Simulation summary

Task: estimate the PET-MAD-S 1.6 (machine-learned potential) result for Li$_2$MgI$_4$ (P2/m).
Answer: cell volume per atom 30.4 Å³ per atom

Task: estimate the PET-MAD-S 1.6+D3(BJ) (machine-learned potential) result for α-tetrathiafulvalene (C$_6$H$_4$S$_4$) (P2$_1$/c) (at p = 1.5 GPa).
Answer: cell volume per atom 12.1 Å³ per atom
As measured, C6H4S4 (P21/c) at ambient pressure has a volume of 14.38 Å³/atom (290 K, diffraction).

Q: What does HSE06 give for MgZnHg2Te4 (I-42m) (+2% biaxial strain in the (001) plane)?
A: The cell volume per atom is 33.7 Å³ per atom.

Task: estimate the r2SCAN+SOC result for Ta$_2$AlC (P6$_3$/mmc) (at p = 15 GPa).
Answer: cell volume per atom 13.4 Å³ per atom

Q: What does r²SCAN give for BaPtGe$_2$ (R$\bar{3}$m)?
A: The cell volume per atom is 23.6 Å³ per atom.

Q: What does PBEsol give for LaTiO$_3$ (P6$_3$/mmc)?
A: The cell volume per atom is 14.0 Å³ per atom.
Experimentally, LaTiO3 (Pm-3m) has a volume of 12.05 Å³/atom (diffraction).

Q: What does PBEsol give for Sr2IrGa2 (C2/m)?
A: The cell volume per atom is 25.0 Å³ per atom.

Task: estimate the r2SCAN+D3(BJ) result for Hf$_2$Ta$_2$S$_5$Se$_3$ (P3m1) (at p = 1.5 GPa).
Answer: cell volume per atom 21.0 Å³ per atom

Task: estimate the PBEsol result for CrZn$_3$Se$_4$ (P$\bar{4}$3m) (in the ferromagnetic phase).
Answer: cell volume per atom 22.3 Å³ per atom

Q: What does PET-OMat-S (machine-learned potential) give for Ti$_2$WMoC$_4$ (C2/m)?
A: The cell volume per atom is 10.3 Å³ per atom.

Task: estimate the PBEsol result for Cu$_9$In$_2$Ge (I4/mmm) (I4/mmm-ordered, unlike-pair fraction 56%).
Answer: cell volume per atom 13.1 Å³ per atom

Task: estimate the PBEsol result for TiRuRhAl (F$\bar{4}$3m) ((110) biaxial strain, ε = +1.2%).
Answer: cell volume per atom 13.9 Å³ per atom

Task: estimate the r²SCAN result for Nb6AlGaC2 (Amm2).
Answer: cell volume per atom 14.9 Å³ per atom

Q: What does HSE06 give for HfIrIn$_5$ (P4/mmm)?
A: The cell volume per atom is 21.7 Å³ per atom.

Task: estimate the MACE-MPA-0 (machine-learned potential) result for HfCrAu$_6$ (P4/mmm) (remark: not the ground state).
Answer: cell volume per atom 18.2 Å³ per atom

Q: What does PBEsol give for monoclinic fergusonite LuNbO$_4$?
A: The cell volume per atom is 11.7 Å³ per atom.